{"formula": "ZrSiO₄", "sg": "P4/nbm, no. 125", "xc": "SevenNet-0 (machine-learned potential)", "mean atomic volume [Å3/atom]": 10.0, "experiment": "ZrSiO4 (I41/amd): volume 10.95 Å³/atom (diffraction)"}
{"formula": "Ti-W compound TiW", "sg": "P3m1, no. 156", "xc": "PET-OMAD-S (machine-learned potential)", "formation energy per atom [eV atom⁻¹]": 0.27}